Compound & Symmetry & Functional & Result & experimental value \\
\hline
Nb2Br8Cl & P-1 & r²SCAN+rVV10 & mean Bader basin volume V_Bader of Nb 12.7 Å³; mean Bader basin volume V_Bader of Br 36.0 Å³; mean Bader basin volume V_Bader of Cl 28.3 Å³ & - \\
Y3Zn2In4 & C2/m & r²SCAN & mean Bader effective charge QB of Y 1.50 e; mean Bader effective charge QB of Zn -0.54 e; mean Bader effective charge QB of In -0.85 e & - \\
BeGa2Te4 & I-4 & r²SCAN shifted to the HSE06 gap + spin-orbit coupling & static refractive index n(0) 2.97; high-frequency dielectric constant 8.82; n(589 nm) 3.48; birefringence in the long-wavelength limit 0.043; Δn(589 nm) 0.083; direct absorption onset at α = 1 μm⁻¹ 2.18 eV & - \\
TiIrP & Pnma & r²SCAN & ε2 at 0.5 eV excluding the intraband (Drude) term 44; ε2 at 0.75 eV excluding the intraband (Drude) term 23; ε2 at 1 eV excluding the intraband (Drude) term 23; ε2 at 1.25 eV excluding the intraband (Drude) term 29; ε2 at 1.5 eV excluding the intraband (Drude) term 36; ε2 at 2 eV excluding the intraband (Drude) term 26 & - \\
HfZn2Ga2 & Cmcm & r²SCAN & spectral position of the reflectivity minimum 500 nm; reflectance R(λ_dip) 52 % & - \\
FrAs4O6Cl & P6/mmm & r²SCAN+rVV10 & effective mass of electrons 0.51 m₀ & - \\
CaMoRuP2 & I-4m2 & r²SCAN & real part of the dielectric function at 633 nm 1.7; ε″(633 nm) 13 & - \\
Cu6ZnGa2 & C2/m & r²SCAN & absorption cross section per unit volume of a small sphere in water from 400 to 700 nm 20 μm²/μm³; absorption cross section per unit volume of a small sphere in water from 700 to 1350 nm 2.1 μm²/μm³ & - \\
W3NiP4 & Pm & r²SCAN & electric field gradient Vzz at Ni -1.11 ×10²¹ V/m²; electric field gradient asymmetry η at the nickel nucleus 0.67; magnitude of e²qQ/h at the Ni site 4.36 MHz; highest NQR transition frequency for Ni 2.34 MHz & - \\
LaScCu2Si2 & P-3m1 & r²SCAN & distance between the nearest copper and silicon atoms 2.41 angstrom; distance between the nearest scandium and copper atoms 2.76 angstrom; distance between the nearest lanthanum and silicon atoms 3.19 angstrom & - \\
B2 ScMg & Pm-3m & r²SCAN & partial DOS of Sc 3d states at EF per eV and Sc atom 1.59 & - \\
MnFe4B2P & I4/mcm & r²SCAN & magnetization M 1.40 Bohr magnetons per atom & MnFe4B2P (alloy, tetragonal Cr5B3 type, I4/mcm): saturation moment per atom 0.9387 μB (5 K, SQUID magnetometry) \\
Sr6MgW4O18 & P1 & r²SCAN+U & mean Bader effective charge QB of Sr 1.65 e; mean Bader effective charge QB of Mg 1.74 e; mean Bader effective charge QB of W 2.94 e; mean Bader effective charge QB of O -1.30 e & - \\
C12H10AgN3O5 & C2 & r²SCAN+rVV10 & Ag 4d orbital occupancy per atom 9.8; centroid of the occupied Ag 4d PDOS (E_VBM = 0) -1.89 eV; C 2p orbital occupancy per atom 2.6; centroid of the occupied C 2p PDOS (E_VBM = 0) -5.67 eV; O 2p orbital occupancy per atom 4.5; centroid of the occupied O 2p PDOS (E_VBM = 0) -3.73 eV & - \\
CsFeP4O12 & P2_1 & r²SCAN+U & enthalpy of formation -2.37 eV per atom & - \\
C3H9AlO9 & R-3 & r²SCAN+rVV10 & enthalpy of formation -1.27 eV per atom & - \\
Y3AuGa3 & C2/m & r²SCAN & hyperbolic bandwidth 0.00 eV; average interband ε₂ between 800 and 2500 nm 35 & - \\
Hf6In2Al & P-62m & r²SCAN & mean Bader basin volume V_Bader of Hf 19.5 Å³; mean Bader basin volume V_Bader of In 27.1 Å³; mean Bader basin volume V_Bader of Al 21.8 Å³ & - \\
Ni3Sn-type ZrNi3 & - & r²SCAN & bulk elastic modulus 188 GPa & - \\
Ni4Rh & I4/mmm & r²SCAN & second-order elastic constant C11 389 GPa; second-order elastic constant C12 114 GPa; second-order elastic constant C13 178 GPa; second-order elastic constant C33 299 GPa; second-order elastic constant C44 151 GPa; second-order elastic constant C66 81.3 GPa & - \\
La2FeSbO7 & Imma & r²SCAN+U & B/G 2.08; vl 6.64 km/s; transverse wave speed cT 3.60 km/s; average elastic wave velocity vm 4.01 km/s; Debye temperature θD 502 K; lower limit of lattice thermal conductivity 1.4 W m⁻¹ K⁻¹ & - \\
Cs2Sc2PaSe6 & C2/m & r²SCAN+rVV10 & distance between the nearest scandium and selenium atoms 2.73 angstrom; distance between the nearest protactinium and selenium atoms 2.85 angstrom; distance between the nearest cesium and selenium atoms 3.54 angstrom & - \\
MnFe2Ir & I4/mmm & r²SCAN & saturation magnetization 0.54 T; electron spin polarisation at εF -36 % & - \\
Cs2CeSnS4 & P2/m & r²SCAN+rVV10 & m* of holes at 4° from the a-axis 0.51 m₀; mh* (∥ b) 2.1 m₀; valence-band hole effective mass at an angle of 4° to the reciprocal axis c* 4.0 m₀ & - \\